Calculated properties

Cd₂ZnTe₃ in No. 156, (112̄0) surface, film thickness 9.0 Å; PBEsol; electron affinity χ: 3.72 eV
cubic perovskite potassium magnesium fluoride, Vac_F⁰, supercell size: 40 atoms, reference: pure elements; PBE+D3 (remark: doubtful: it includes the strain energy of another functional's geometry); formation enthalpy: 7.52 eV
WC-type niobium nitride in No. 187, (112̄0) surface, film thickness 11.7 Å; PBEsol; vacuum work function: 3.76 eV [experimental value: NbN (phase not stated): work function = 3.92 eV]
Ge₂Sc₂Se₂Te₃ in No. 8, (010) surface, film thickness 8.5 Å; PBEsol; ionization potential: 4.74 eV
zinc-blende AlAs in F-43m, (110) surface, 12.2 Å film; PBE; surface energy per unit area: 0.71 J m-2
MnP-type NiSi in Pnma, (001) surface, 11.0 Å film; PBE; vacuum work function: 4.30 eV [experimental value: NiSi (Pnma): work function = 4.7 eV]
W₂MoGeSi₅ in No. 42, (010) surface, film thickness 20.4 Å; PBE; vacuum work function: 4.32 eV
NaAg₂ in No. 191, Cd_Ag, substituted fraction x = 1/18; PBEsol; DOS within ~0.4 eV of E_F: 0.266 states/eV per atom
4H-Ge in P63/mmc, (0001) surface, 6.7 Å film, hydrogen-capped; PBEsol; surface energy referenced to the bulk and molecular H₂: 0.188 J m-2
tetratantalum hafnium pentacarbide in No. 12; PET-MAD-S 1.6 (machine-learned potential) (remark: without LO-TO splitting); highest phonon wavenumber at q = 0 (without LO–TO splitting): 631 cm-1
Ga₂SeS in No. 164; PBEsol+D3(BJ); theoretical min. direct gap: 1.220 eV
CoMn in No. 166, (101̄0) surface, film thickness 4.9 Å; PBEsol (remark: doubtful); mean nearest-neighbour distance: 2.327 Å; slab thickness between the outermost nuclei: 3.990 Å; minimum atomic pair distance r_min: 2.302 Å
sphalerite-type cadmium telluride, Ag_Cd, substituted fraction x = 1/16; PBE (remark: doubtful: it includes the strain energy of another functional's geometry); ΔE_sub: 1.38 eV
β-tin Si in I41/amd, Bi substituting for Si, 1 in 32; LDA; DOS within ~0.4 eV of E_F: 0.353 states/eV per atom
orthorhombic magnesium metasilicate perovskite, Vac_Si⁰, supercell size: 40 atoms, reference: pure elements; LDA; formation enthalpy: 14.68 eV
1T-tin diselenide; PBE+D3(BJ); lattice parameter a: 3.842 Å; length of lattice vector c: 6.005 Å [experimental value: a = 3.811, c = 6.137 Å (powder X-ray diffraction)]
tantalum iridium telluride, Nb_Ta in a sheet, 25% Nb doping; HSE06; ionization potential: 4.64 eV
CuGaOS in No. 156, (112̄0) surface, film thickness 6.9 Å; PBEsol+D3(BJ) (remark: doubtful); vacuum work function: 4.91 eV
C49 titanium disilicide in No. 63, (100) surface, film thickness 7.0 Å; PBE; vacuum work function: 4.26 eV [experimental value: TiSi2 (Fddd): work function = 4 eV (approximate mid-value of reported values)]
Na₂SeO in No. 123, Vac_O⁰, 32-atom supercell; PBE; mean radial displacement of the defect's first coordination shell (positive outward): 0.145 Å; maximum host-atom displacement Δr_max: 0.243 Å
In2GaP2Sb in P3m1, neutral P vacancy (next to 1 Ga and 3 In), 24-atom cell, from the pure elements; PET-OMat-S (machine-learned potential); formation enthalpy: 2.11 eV
Cr₅Te₈ in No. 12, Fe_Cr (7-fold site), substituted fraction x = 1/10; LDA; lattice parameter a: 11.12 Å; lattice parameter b: 7.677 Å; length of lattice vector c: 8.675 Å; ⟨d_NN⟩ (dopant site, 7-fold coordination): 2.586 Å; relative change in volume per atom: -1.409 %
Sn3ZnO4 in Pmm2, sheet, 2 layers; PBE+D3(BJ); hole effective mass (harmonic mean over directions): 0.739 mₑ
Bi₂NbVO₈ in No. 119, (100) surface, film thickness 11.1 Å; PBEsol; theoretical VBM–CBM gap: 2.46 eV
TlSe-type indium monotelluride, (101) surface, film thickness 5.5 Å; LDA; theoretical min. direct gap: 0.327 eV [experimental value: bulk InTe (tetragonal TlSe-type, I4/mcm): band gap = 0.4 eV (77 K, scanning tunnelling spectroscopy)]
HInO₂ in No. 31, (100) surface, film thickness 10.0 Å; PW91; ionization potential: 6.36 eV
BiSb3Te6, neutral Te vacancy (site 1 of 6) in a sheet, 20-atom cell, from the pure elements; PET-OMat-S+D3(BJ) (machine-learned potential); formation enthalpy: 1.32 eV
Ge3SSeTe in Cm, (010) surface, 4.0 Å film; rev-vdW-DF2; theoretical VBM–CBM gap: 0.92 eV
CdZnSiS₄ in No. 74; PBE (remark: doubtful); static dielectric constant ε_0: 17.5
chromium phosphide, thin film exposing the (100) face, thickness of about 8 Å, with substitution of the outermost P by Sb; PBE; DOS within ~0.2 eV of E_F: 1.082 states/eV per atom; spin polarization ratio near the Fermi energy: -0.40 %; maximum atom-resolved spin moment: 0.418 Bohr magnetons
Ti₃VO₈ in No. 6; LDA+U; maximum atom-resolved spin moment: 0.739 Bohr magnetons
Sr2CuO3 in Immm, (010) surface, 8.0 Å film; MACE-MPA-0 (machine-learned potential); surface energy per unit area: 0.92 J m-2